Computed values

EuCoGe3 (I4mm) was studied in r²SCAN, where its K_0 equals 95 GPa. Measurements on it find a bulk modulus of 75.6 GPa (BaNiSn3-type tetragonal, 300 K, synchrotron powder XRD).
Ti6TlSb (Pm-3) was studied in r²SCAN, where its K_0 equals 114 GPa.
Within r²SCAN, Ca2Co2Cl (P63/mmc) is found to have a K_0 of 54 GPa.
Within r2SCAN+U, Sr2CoSi2O7 (P-421m) is found to have a K_0 of 96 GPa.
Within r²SCAN, MnFe3Si4 (R3) is found to have a K_0 of 210 GPa.
Within r2SCAN+rVV10, PtTe2 (P-3m1) is found to have a K_0 of 57 GPa.
Within r²SCAN, YMn2Pd9 (P4/mmm) is found to have a K_0 of 151 GPa.
MgAl2SiN4 (Pmn21) was studied in r²SCAN, where its K_0 equals 199 GPa.